First-principles data

[HSE06] HoS (space group Fm-3m, no. 225): density = 8.04 g/cm³, energy above competing phases = -26 meV/atom
[HSE06] BeAl2SiN4 (space group Pc): calculated least direct gap = 6.53 eV
[mBJ] ordered In0.5Ga0.5N (space group P3m1, no. 156): calculated excess of the least direct gap over the band gap in mBJ = 0.00 eV
[r2SCAN] Ba7Ga6C36 (space group P-62m, no. 189): bulk modulus = 100 GPa
[r2SCAN+U+rVV10] Na2MoO4 (space group Fd-3m): mean surface energy of the equilibrium shape = 0.71 J/m², flatness of the equilibrium shape = 1, elongation of the equilibrium shape = 1, sphericity of the equilibrium shape = 0.94, formation energy of a 5 nm particle = -2.067 eV per atom
[r2SCAN] Ge5Te2S8 (space group P-4), (100) surface: surface energy = 0.35 J/m²
[r2SCAN] Ru2AlSi2 (space group P4/mmm), (103) surface: work function = 4.79 eV
[HSE06, of the electrons alone, at long wavelengths] ScAlO3 (space group R3c): birefringence = 0.045, refractive index = 1.919
[r2SCAN+rVV10] ordered In0.25Al0.75S (space group P2/m, no. 10): net magnetic moment = 0.00 μB per atom
[r2SCAN] KZn8GaAl10S24 (space group P1), (01-1) surface: surface energy = 0.56 J/m²
[r2SCAN] ScZr3Fe2Al6(11-26) (space group R3m, no. 160): surface energy = 1.80 J/m²
[r2SCAN] ScZrRu2 (space group Fm-3m): formation energy = -0.71 eV per atom
[r2SCAN] Ti3VRe2O (space group Fd-3m, no. 227): net magnetic moment = 0.00 μB per atom
[r2SCAN+rVV10] InCrNbO7 (space group R-3, no. 148): calculated band gap = 2.45 eV
[HSE06] Sr3AlO4F (space group P4/nmm, no. 129): calculated band gap = 4.56 eV
[G0W0 with the Bethe-Salpeter equation (from r2SCAN)] Zn2SiO4-IV: calculated optical gap by G0W0 and the Bethe-Salpeter equation = 5.13 eV, energy of the lowest direct exciton by G0W0 and the Bethe-Salpeter equation = 5.14 eV, calculated binding energy of the exciton that the optical gap counts = 0.52 eV [measured: Zn2SiO4 (willemite, R-3): band gap = 5.4 eV]
[r2SCAN] La6Zn2O6Te2Se3 (space group I-4m2, no. 119): shear modulus = 37 GPa, Young's modulus = 95 GPa
[PBEsol] α-LiFeO2-type LiInO2: volume = 10.9 Å³ per atom
[r2SCAN+rVV10] CaFe2O4-type BaLa2O4(302): surface energy = 0.97 J/m²
[r2SCAN] Y16PtSi11 (space group P-4, no. 81): shear modulus = 41 GPa, Young's modulus = 103 GPa
[r2SCAN] Rh3Zn2P (space group P4132, no. 213): calculated band gap = 0.00 eV
[r2SCAN+rVV10 with independent particles and HSE06's gap, at 589 nm] Au2SiS3 (space group P-1, no. 2), gap: HSE06, wavelength: 589, thickness: 500: refractive index at 589 nm, if that lies below the direct gap = 2.47, birefringence at 589 nm, if that lies below the direct gap = 0.142
[HSE06] Fe2O3 (space group Pnnm, no. 58): volume = 16.0 Å³ per atom [measured: Fe2O3 (R-3c): volume = 10.09 Å³/atom (diffraction)]
[r2SCAN] Sc2Hf3Ir3Cu2Sn2Sb3 (space group R3m), (0001) surface (remark: may be polar): surface energy = 1.59 J/m²
[r2SCAN+rVV10] Fe4C13O12S4 (space group P-1, no. 2): net magnetic moment = 0.00 μB per atom
[r2SCAN] LaReBeB3 (space group Pbam): bulk modulus = 179 GPa
[HSE06] Ba2TiO4 (space group I4/mmm, no. 139): calculated least direct gap = 3.48 eV, calculated band gap with spin-orbit coupling = 3.29 eV
[derived from HSE06, and from the study of a defect (r2SCAN, against HSE06's band edges, with one trapped carrier's self-interaction removed), and from the study of a defect (r2SCAN, against HSE06's band edges)] Ga2Ge2O7 (space group C2/c), interstitial H: formation energy of H⁺ at hydrogen's donor level = 1.60 eV
[r2SCAN] Ti5Re3Pt(11-20) (space group P3m1, no. 156) (remark: on (11−20), next to Ti): barrier to splitting gaseous CH4 in r2SCAN = 0.30 eV, barrier to splitting adsorbed CH4 in r2SCAN = 0.45 eV, transition-state energy for splitting CH4 in r2SCAN = 0.30 eV, energy of CH4's fragments side by side in r2SCAN = -1.49 eV
[r2SCAN] Hf2Nb2Si4Sb2TeS (space group P4mm): formation energy = -0.70 eV per atom
[r2SCAN] TiNb3Re2B4 (space group Cmcm, no. 63): formation energy = -0.79 eV per atom
[r2SCAN] Ba2OsO6 (space group I4/m, no. 87), non-spin-polarized: formation energy = -2.08 eV per atom